Calculated properties

When LaIrSbO in P4/nmm, no. 129 is calculated with HISS, the N(E) within ~0.4 eV of E_F is 0.262 states/eV per atom.
When a neutral O vacancy (site 3 of 6) in HfTi2O6 in P1 (36-atom cell) is calculated with HSE06, the mean outward NN displacement Δr around the defect is 0.321 angstrom and the maximum host-atom displacement is 0.513 angstrom.
When Sb substituting for Si (site 1 of 4) in Sn4Si4C3Ge5 in P1 (1 in 8) is calculated with HSE06, the N(E) within ~0.4 eV of E_F is 0.069 states/eV per atom.
We ran HISS on the (11-20) Ti2PtNiAl2 surface in P-6m2, no. 187 (thickness t = 6.5 Å) and found that its N(E) within ~0.2 eV of E_F is 0.677 states/eV per atom.
We ran r2SCAN on a film with its surfaces parallel to the (010) planes of IrRh2In3 (slab thickness ca. 13 Å, Miller indices {110} referred to the underlying cubic lattice) and found that its calculated energy band gap is 0.00 eV.
We ran PBEsol on the (110) surface of NbV2Mo in P4/mmm (8.7 Å film) and found that its γ_surf is 2.61 J m⁻².
When the (11-20) KZnP surface in P63/mmc, no. 194 (thickness t = 8.1 Å) is calculated with r2SCAN+rVV10, the ionization energy is 3.95 eV.
We ran r2SCAN on the (11-20) Ca2LaZn2Ga2 surface in R-3m, no. 166 (thickness t = 11.1 Å) (remark: doubtful: the cells may differ in a second way, such as a distortion that only some of them made, so their differences needn't come from the stated change) and found that its N(E) within ~0.2 eV of E_F is 0.640 states/eV per atom.
We ran PBEsol on ScZrN2 in R-3m, no. 166 and found that its calculated energy band gap is 0.00 eV.
When the (100) BaMgO2 surface in P4/nmm, no. 129 (thickness t = 9.8 Å) is calculated with PBEsol, the γ_surf is 0.93 J m⁻².
When a neutral Ni-site vacancy (V_Ni) (12-fold site) in ZrNi12 in I4/mmm, no. 139 (Zr-rich limit, 26-atom supercell) is calculated with MACE-MPA-0 (machine-learned potential), the energy of formation is 1.23 eV.
Experimentally, TiAl2 (Cmmm) has a = 3.959, b = 12.094 Å (diffraction, on the paper's own axes). We ran r2SCAN on TiAl2 in Cmmm, no. 65 and found that its unit-cell parameter a is 3.914 angstrom, its unit cell dimension b is 12.08 angstrom and its c is 3.990 angstrom.